Calculated properties

With PET-MAD-S 1.6+D3(BJ) (machine-learned potential), we obtain for RuAsP (space group Pmn21) (-1.5% uniaxial strain along [001]) (remark: without LO-TO splitting) a highest phonon wavenumber at q = 0 (without LO–TO splitting) of 448 cm⁻¹. With PW91, we obtain for wurtzite GaAs (space group #186) (under uniaxial strain of -0.75% in the [0001] direction) (remark: without LO-TO splitting) a highest phonon wavenumber at q = 0 (without LO–TO splitting) of 256 cm⁻¹. Experimentally, GaAs (P63mc) has a highest zone-centre phonon of 267 cm⁻¹ (nanostructure, Raman scattering at room temperature). Calculations on SnGeSe2 (space group Pmc21) (-3% uniaxial strain along [100]) with rVV10 (remark: without LO-TO splitting) yield a highest phonon wavenumber at q = 0 (without LO–TO splitting) of 205 cm⁻¹. With DFT (PBEsol), we obtain for a two-dimensional crystal of BN (remark: without LO-TO splitting) a highest phonon wavenumber at q = 0 (without LO–TO splitting) of 1359 cm⁻¹. With DFT (PBEsol), we obtain for BaAg2O2 (space group I41/amd) (remark: without LO-TO splitting) a highest phonon wavenumber at q = 0 (without LO–TO splitting) of 526 cm⁻¹. Calculations on BiCuSeO (space group #129) (at 16 gigapascals) with DFT (LDA) (remark: without LO-TO splitting) yield a highest phonon wavenumber at q = 0 (without LO–TO splitting) of 491 cm⁻¹. Calculations on marcasite-type RuSb2 (under biaxial strain of -2% in the (001) plane) with PET-OMat-S+D3(BJ) (machine-learned potential) (remark: without LO-TO splitting) yield a highest phonon wavenumber at q = 0 (without LO–TO splitting) of 272 cm⁻¹. With PET-OMAD-S (machine-learned potential), we obtain for NaAg4Sb2 (space group #166) (remark: without LO-TO splitting) a highest phonon wavenumber at q = 0 (without LO–TO splitting) of 155 cm⁻¹. With RPBE, we obtain for Ba2HfTe4 (space group #139) (remark: without LO-TO splitting) a highest phonon wavenumber at q = 0 (without LO–TO splitting) of 182 cm⁻¹. Calculations on Ga4TeSe2S (space group #156) with PET-MAD-S 1.6+D3(BJ) (machine-learned potential) (remark: without LO-TO splitting) yield a highest phonon wavenumber at q = 0 (without LO–TO splitting) of 325 cm⁻¹. Calculations on ZrPdS4 (space group #10) with DFT (LDA) (remark: without LO-TO splitting) yield a highest phonon wavenumber at q = 0 (without LO–TO splitting) of 337 cm⁻¹. Calculations on anti-CdCl2-type Cs2O (space group R-3m) (-1.5% biaxial strain in the (0001) plane) with revPBE+D3(BJ) (remark: without LO-TO splitting) yield a highest phonon wavenumber at q = 0 (without LO–TO splitting) of 300 cm⁻¹. Calculations on RbLuS2 (space group #166) with DFT (PBE) (remark: without LO-TO splitting) yield a highest phonon wavenumber at q = 0 (without LO–TO splitting) of 272 cm⁻¹. With GFN1-xTB (tight binding), we obtain for Ge7C (space group #38) (remark: without LO-TO splitting) a highest phonon wavenumber at q = 0 (without LO–TO splitting) of 378 cm⁻¹. With MACE-MPA-0 (machine-learned potential), we obtain for AuAgIn8 (space group #21) (remark: without LO-TO splitting) a highest phonon wavenumber at q = 0 (without LO–TO splitting) of 132 cm⁻¹. With DFT (r2SCAN), we obtain for ordered Al0.75In0.25As (space group #215) (in the unit cell of InGa3As4) (remark: without LO-TO splitting) a highest phonon wavenumber at q = 0 (without LO–TO splitting) of 368 cm⁻¹. Calculations on Ba2SrTi3O9 (space group #38) with MACE-MPA-0 (machine-learned potential) (remark: without LO-TO splitting) yield a highest phonon wavenumber at q = 0 (without LO–TO splitting) of 791 cm⁻¹. With DFT (PBE), we obtain for α-alane (AlH3) (under uniaxial strain of -1% in the [0001] direction) (remark: without LO-TO splitting) a highest phonon wavenumber at q = 0 (without LO–TO splitting) of 1994 cm⁻¹. Calculations on tetragonal Bi2Pd (under biaxial strain of +1.2% in the (001) plane) with PBE+D3(BJ) (remark: without LO-TO splitting) yield a highest phonon wavenumber at q = 0 (without LO–TO splitting) of 105 cm⁻¹. With PET-MAD-S 1.6 (machine-learned potential), we obtain for AlB6N4Sb3 (space group #8) (remark: without LO-TO splitting) a highest phonon wavenumber at q = 0 (without LO–TO splitting) of 1217 cm⁻¹. Calculations on AgCu2Sb (space group #216) (at 4 gigapascals) with PET-MAD-S 1.6 (machine-learned potential) (remark: without LO-TO splitting) yield a highest phonon wavenumber at q = 0 (without LO–TO splitting) of 140 cm⁻¹. Calculations on MnCoP (space group P-62m) with SevenNet-l3i5 (machine-learned potential) (remark: without LO-TO splitting) yield a highest phonon wavenumber at q = 0 (without LO–TO splitting) of 393 cm⁻¹. Calculations on a sheet of GaTe (+1.6% biaxial strain in its plane) with DFT (LDA) (remark: without LO-TO splitting) yield a highest phonon wavenumber at q = 0 (without LO–TO splitting) of 288 cm⁻¹. With DFT (PBEsol), we obtain for marcasite-type RuP2 (space group Pnnm) (remark: without LO-TO splitting) a highest phonon wavenumber at q = 0 (without LO–TO splitting) of 509 cm⁻¹. Calculations on GeSi2 (space group #156) with revPBE (remark: without LO-TO splitting) yield a highest phonon wavenumber at q = 0 (without LO–TO splitting) of 468 cm⁻¹. Calculations on B2 CoAl (space group Pm-3m) with EAM (force field) (remark: without LO-TO splitting) yield a highest phonon wavenumber at q = 0 (without LO–TO splitting) of 373 cm⁻¹. With DFT (r2SCAN), we obtain for SnGeSi4 (space group #156) (under uniaxial strain of +1.5% in the [1-100] direction) (remark: without LO-TO splitting) a highest phonon wavenumber at q = 0 (without LO–TO splitting) of 474 cm⁻¹. Calculations on NaLiSb2F12 (space group #166) with SevenNet-0 (machine-learned potential) (remark: without LO-TO splitting) yield a highest phonon wavenumber at q = 0 (without LO–TO splitting) of 663 cm⁻¹. Calculations on L12 Ag3Au (space group #221) with optB88-vdW (remark: without LO-TO splitting) yield a highest phonon wavenumber at q = 0 (without LO–TO splitting) of 166 cm⁻¹. Calculations on ordered Si0.5Ge0.5 (space group #166) with PET-MAD-S 1.6 (machine-learned potential) (remark: without LO-TO splitting) yield a highest phonon wavenumber at q = 0 (without LO–TO splitting) of 467 cm⁻¹. In experiments on Si0.5Ge0.5 (diamond-type random alloy, Fd-3m), the highest zone-centre phonon is 490 cm⁻¹ (film, 300 K, Raman scattering). Calculations on NaLaTi2O6 (space group #123) with DFT (PBE) (remark: without LO-TO splitting) yield a highest phonon wavenumber at q = 0 (without LO–TO splitting) of 749 cm⁻¹. Calculations on theta-TaN (space group P-6m2) with DFT (PBEsol) (remark: without LO-TO splitting) yield a highest phonon wavenumber at q = 0 (without LO–TO splitting) of 555 cm⁻¹.